Benchmark for InGaSe2 (I4/mcm)

### Lattice constant a
| source | value | notes |
|---|---|---|
| PBEsol | 7.906 Å | calculated |
| LDA | 7.782 Å | calculated |
| measured | 8.051 Å | X-ray diffraction |

### Lattice constant c
| source | value | notes |
|---|---|---|
| PBEsol | 6.282 Å | calculated |
| LDA | 6.21 Å | calculated |
| measured | 6.317 Å | X-ray diffraction |